Task: estimate the r2SCAN+rVV10 result for V<sub>2</sub>Ru<sub>3</sub>Zn (P4/mmm, no. 123).
Answer: density of states within about 0.2 eV of the Fermi level 0.608 states/eV per atom

Q: What does MS1 give for W<sub>2</sub>TiB<sub>2</sub> (P4/mbm, no. 127)?
A: The density of states within about 0.2 eV of the Fermi level is 0.213 states/eV per atom.

Q: What does r2SCAN give for V<sub>4</sub>WFe (Cmmm, no. 65)?
A: The density of states within about 0.2 eV of the Fermi level is 0.511 states/eV per atom.

Task: estimate the r2SCAN result for CaYPt<sub>2</sub> (Fm-3m, no. 225).
Answer: density of states within about 0.2 eV of the Fermi level 0.411 states/eV per atom, mean Fermi velocity 8.550 10⁵ m/s, Drude plasma energy (mean over directions) 6.551 eV and resistivity times mean free path, ρλ (mean over directions) 10.61 10⁻¹⁶ Ω m²

Q: What does r2SCAN+rVV10 give for TiAuZnIn (F-43m, no. 216)?
A: The density of states within about 0.2 eV of the Fermi level is 0.724 states/eV per atom and the mean Fermi velocity is 2.713 10⁵ m/s.

Q: What does LDA give for MoNiGa (Imma, no. 74)?
A: The density of states within about 0.2 eV of the Fermi level is 0.573 states/eV per atom.

Task: estimate the PBEsol result for Au<sub>7</sub>Ga (Fm-3m, no. 225).
Answer: density of states within about 0.2 eV of the Fermi level 0.336 states/eV per atom

Task: estimate the HSE03+SOC result for Hf2TiN2 (R-3m) (+1.12% shear strain between [0001] and [1-100]) (remark: doubtful: the average over energy may be far from the value at the Fermi level itself, and can even change the other way).
Answer: density of states within about 0.2 eV of the Fermi level 0.301 states/eV per atom

Task: estimate the PBEsol result for Ti<sub>2</sub>HfGa<sub>5</sub> (I4mm, no. 107).
Answer: density of states within about 0.2 eV of the Fermi level 0.544 states/eV per atom

Task: estimate the r2SCAN result for Pd<sub>2</sub>Si (R-3m, no. 166).
Answer: density of states within about 0.2 eV of the Fermi level 0.228 states/eV per atom, Drude plasma energy (mean over directions) 6.183 eV, Drude plasma energy (in the basal plane) 6.421 eV, Drude plasma energy (along c) 5.677 eV, resistivity times mean free path, ρλ (mean over directions) 13.08 10⁻¹⁶ Ω m² and resistivity times mean free path, ρλ (in the basal plane) 12.61 10⁻¹⁶ Ω m²
Experiment gives Pd2Si (P-62m) a plasma energy of 2.8 eV (Drude fit to optical constants).

Q: What does LAK give for TiNi<sub>2</sub>Si<sub>2</sub> (P4/mbm, no. 127) (in the unit cell of MoNi<sub>2</sub>Si<sub>2</sub>)?
A: The density of states within about 0.2 eV of the Fermi level is 0.519 states/eV per atom and the spin polarisation near the Fermi level is -5.11 %.

Q: What does r2SCAN give for PtB<sub>2</sub> (Pmmn, no. 59)?
A: The density of states within about 0.2 eV of the Fermi level is 0.297 states/eV per atom.